We ran PET-MAD-S 1.6 (machine-learned potential) on InAl2P2As in P3m1 and found that its volume is 23.0 Å³ per atom.
When cubic BAs is calculated with DFT-PBE, the volume is 13.9 Å³ per atom. In the lab, it shows a volume of 13.63 Å³/atom (diffraction).
We ran MACE-MPA-0+D3(BJ) (machine-learned potential) on SnSiGe2O8 in P-1, #2 and found that its volume is 9.1 Å³ per atom.
We ran PET-OMat-S+D3(BJ) (machine-learned potential) on InTe in P6_3/mmc, #194 and found that its volume is 35.4 Å³ per atom. Experimentally, InTe (Fm-3m) has a volume of 29.22 Å³/atom (diffraction).
When CSi2 in Imma, #74 is calculated with DFT-PBEsol, the volume is 12.1 Å³ per atom.
We ran PET-OMat-S+D3(BJ) (machine-learned potential) on In3Al3SbP2As3 in P31m, #157 and found that its volume is 25.5 Å³ per atom.
When CoGe in Pm-3m, #221 is calculated with PET-OMat-S (machine-learned potential), the volume is 12.5 Å³ per atom.
We ran DFT-PBE on Be5Hf in P6/mmm, #191 and found that its volume is 10.2 Å³ per atom.
We ran DFT-PBE on TiSiC2 in P6_3mc, #186 and found that its volume is 11.8 Å³ per atom.
We ran DFT-PBEsol on TiBiRu2O6 in R3, #146 and found that its volume is 11.5 Å³ per atom.
When LaCe7 in Fm-3m, #225 is calculated with DFT-PBEsol, the volume is 24.6 Å³ per atom.
We ran DFT-PBE on HfIr3CoRh2As4 in Pm and found that its volume is 15.5 Å³ per atom.
We ran optB88-vdW on Cu2SnBi in P-6m2, #187 and found that its volume is 21.3 Å³ per atom.
We ran DFT (r2SCAN) on zinc-blende SiGe in F-43m and found that its volume is 21.5 Å³ per atom.
When RhAl3 in Pm-3m, #221 is calculated with MACE-MPA-0 (machine-learned potential), the volume is 14.4 Å³ per atom.
We ran DFT (LDA) on NiClI in R3m, #160 and found that its volume is 22.3 Å³ per atom.
When AlInGa4As6 in Cm, #8 is calculated with DFT (r2SCAN), the volume is 23.7 Å³ per atom.
We ran DFT-PBEsol on YLu2ScO6 in R3 and found that its volume is 14.0 Å³ per atom.
When MgSnN2 in P3m1, #156 is calculated with MACE-MPA-0 (machine-learned potential), the volume is 14.5 Å³ per atom.
We ran MS2 on Ba2BiPbO6 in C2/m, #12 and found that its volume is 16.2 Å³ per atom.
When In2Te5 in I4/m, #87 is calculated with PET-OMat-S (machine-learned potential), the volume is 36.9 Å³ per atom. Experiment gives In2Te5 (C2/c) a volume of 35.19 Å³/atom (diffraction).
We ran SevenNet-l3i5+D3(BJ) (machine-learned potential) on K2SBr3I3 in R3m, #160 and found that its volume is 33.7 Å³ per atom.
When Sn2SiGe3N8 in Pm is calculated with PET-OMat-S (machine-learned potential), the volume is 13.6 Å³ per atom.
When PdNi in P-3m1, #164 is calculated with DFT-PBEsol, the volume is 12.7 Å³ per atom.
We ran rigid-ion Morse (force field) on SnGeO4 in Immm, #71 and found that its volume is 10.7 Å³ per atom.
When In5N4As in Imm2 is calculated with DFT-PBE, the volume is 18.2 Å³ per atom.
When Hf4AuZn in C2/m, #12 is calculated with PET-OMat-S (machine-learned potential), the volume is 20.2 Å³ per atom.
When Mg2SiGeO6 in Cm, #8 is calculated with DFT-PBE, the volume is 10.9 Å³ per atom.
We ran DFT-PBEsol on ZrNiAl in P-62m and found that its volume is 15.6 Å³ per atom.
We ran rigid-ion Morse (force field) on BaSr2ZrTi2O9 in P-3m1, #164 and found that its volume is 13.0 Å³ per atom.
We ran GFN1-xTB (tight binding) on Al3P2As in Cm and found that its volume is 21.4 Å³ per atom.
We ran DFT-PBEsol on CdMgTe2 in P-4m2, #115 and found that its volume is 33.6 Å³ per atom.